At the r²SCAN+rVV10 level, ZrWS₃Se (P3m1, trigonal) shows a density of states N(E) averaged over approximately E_F ± 0.2 eV of 0.213 states/eV per atom.
According to PBEsol, In3B4As3Sb4 (R3m) (remark: doubtful: it includes the strain energy of another functional's geometry) has a ΔE_f of 0.32 eV atom⁻¹.
At the PBE level, RuCuZn₄ (P6/mmm, hexagonal) shows a density of states N(E) averaged over approximately E_F ± 0.2 eV of 0.429 states/eV per atom.
At the PBE level, Li2NiZrO4 (C2/m) (-2.4% uniaxial strain along [010], other dimensions held) shows a hole effective mass (harmonic mean over directions) of 1.431 mₑ, a maximum atom-resolved spin moment of 1.510 μB, an energy relative to the unstrained structure of 5.887 meV atom⁻¹ and a longitudinal stress in uniaxial tension (+) or compression (−) of -7.442 GPa.
At the LDA level, GeSi₅ (P3m1, trigonal) shows a frequency of the lowest Γ-point optical mode (negative values denote imaginary frequencies) of 60.18 1/cm.
According to r²SCAN, Cs2InSbBr6 (Fm-3m) has a bulk elastic modulus of 17 GPa.
At the r²SCAN level, RuNiGeSi (Pmn2₁, orthorhombic) shows a lattice constant a of 3.096 Å, a lattice parameter b of 5.510 Å, a c lattice constant of 6.290 Å, a volumetric mass density of 8.063 g/cm^3, a mean nearest-neighbour distance of 2.362 Å and a d_min(Ge–first shell) of 2.394 Å.
At the PBE0 level, Y₂CdS₄ thiospinel (-3% equibiaxial strain in (001)) shows a calculated bandgap of 2.78 eV.
When CsCu2Br3 (Cmcm) at ambient pressure is measured, the optical gap is 3.89 eV (powder, photoluminescence excitation peak at room temperature). At the vdW-DF2 level, CsCu₂Br₃ (Cmcm, orthorhombic) (at p = 2 GPa) shows a calculated lowest direct bandgap of 1.692 eV.
At the rev-vdW-DF2 level, GeReS₂Se₂ (P3m1, trigonal) (cell parameters taken from PdReS₂Se₂) shows a magnetization M of 0.12 μB/atom.
According to GFN1-xTB (tight binding), InAlPAs (P3m1) (-2.4% biaxial strain in the (0001) plane, other dimensions held) has an energy relative to the unstrained structure of 13.10 meV atom⁻¹ and an average in-plane stress (tensile positive) of -3.953 GPa.
According to WC, ε-NbN (P63/mmc) (started as P63/mmc) has a density of states N(E) averaged over approximately E_F ± 0.2 eV of 0.596 states/eV per atom.